Task: estimate the DFT-r2SCAN result for PdPtZn2 (space group I4/mmm).
Answer: calculated band gap 0.00 eV

Q: What does DFT-r2SCAN give for trigonal La2ScN3 (space group P-3m1)?
A: The theoretical density is 6.28 g cm⁻³, the ΔE vs. competing phases is 178 meV atom⁻¹ and the E_coh is 5.94 eV per atom.

Task: estimate the DFT-HSE06 result for orthorhombic MgBe3O4 (space group Pna21).
Answer: formation energy from the elements -2.79 eV per atom

Q: What does DFT-r2SCAN give for tetragonal VMnC (space group P4/nmm)?
A: The formation energy from the elements is -0.38 eV per atom.

Task: estimate the r²SCAN+rVV10 result for monoclinic ZnGaSnSb3 (space group Cc).
Answer: formation energy from the elements -0.12 eV per atom

Q: What does the learned potential PET-MAD, at its own relaxed structure and not DFT's give for rhombohedral PtP2 (space group R-3m)?
A: The equilibrium volume predicted by a machine-learned interatomic potential is 17.29 A^3/atom, the formation energy from a machine learning potential at its own optimized geometries is -0.553 eV per atom and the ΔE_MLIP vs. competing phases (all phases MLIP-relaxed) is 239 meV atom⁻¹.
As measured, PtP2 (Pa-3) has a volume of 15.40 Å³/atom (diffraction).

Q: What does r²SCAN+rVV10 give for hexagonal ScAs3S6 (space group P63)?
A: The theoretical density is 2.97 g cm⁻³, the ΔE vs. competing phases is 102 meV atom⁻¹ and the E_coh is 3.77 eV per atom.

Q: What does r²SCAN+rVV10 give for rhombohedral Ga3CrTe6 (space group R-3m)?
A: The formation energy from the elements is -0.29 eV per atom.